First-principles data

PBE predicts that Ni12Y2As7 (P-6, #174) (-1% biaxial strain in the (0001) plane) has a V/N of 13.8 Å³/atom.

PBEsol gives AuPt (R-3m, #166) a V/N of 16.0 Å³/atom.

LAK predicts that lutetium tantalate (P-4m2, #115) (at 12 GPa) has a V/N of 10.7 Å³/atom. As measured, LuTaO4 (P2/c) at ambient pressure has a volume of 11.92 Å³/atom (diffraction).

SevenNet-0 (machine-learned potential) gives ordered Cd0.75Zn0.25S (P-43m, #215) a V/N of 24.6 Å³/atom.

PBEsol gives Co2Hf (Fd-3m, #227) a V/N of 13.0 Å³/atom. In the lab, Co2Hf (Fd-3m) shows a volume of 13.68 Å³/atom (diffraction).

rigid-ion Morse (force field) predicts that BST50 (Amm2, #38) (+3% biaxial strain in the (001) plane) (remark: doubtful) has a V/N of 13.0 Å³/atom.

PBEsol gives NbVAs2Cl2 (P2/m, #10) (+1% biaxial strain in the (010) plane) a V/N of 19.3 Å³/atom.

PET-OMat-S (machine-learned potential) gives Cu2In (Amm2) a V/N of 15.6 Å³/atom.